Simulation summary

Calculations on orthorhombic BaCu2O(AsO4) (P212121) with DFT-HSE06 yield a calculated electronic band gap of 3.12 eV.
With r2SCAN+rVV10, we obtain for melilite-type Ba2MgGe2O7(001) surface an IP of 3.51 eV.
Calculations on trigonal lead(IV) oxide (P-3m1) with DFT-r2SCAN yield a volume per atom of 15.2 Å³/atom. As measured, PbO2 (P42/mnm) has a volume of 13.88 Å³/atom (diffraction).
With r2SCAN+rVV10 with independent particles and HSE06's gap, at long wavelengths, we obtain for triclinic CaFe4(AsO4)2(SO4)4 (P-1) (gap: HSE06, wavelength: 589, thickness: 500) a static refractive index in the independent-particle approximation of 1.79 and a static birefringence Δn (IPA) of 0.052.
With r2SCAN+U, we obtain for monoclinic NiFe2(PO4)2 (P21/c) a modulus of elasticity in shear of 47 GPa and an E-modulus of 122 GPa.
With DFT-r2SCAN, we obtain for tetragonal BeGa2SnAs4 (I-4) a bulk modulus K of 70 GPa.
With the study of doping limits (r2SCAN+rVV10, against HSE06's band edges), we obtain for monoclinic Li2TbYTe4 (Cm) an n-type pinning energy below the CBM of -0.65 eV.
Calculations on tetragonal Ti4Al2Bi (P4/nmm) with DFT-r2SCAN yield a heat of formation of -0.34 eV/atom.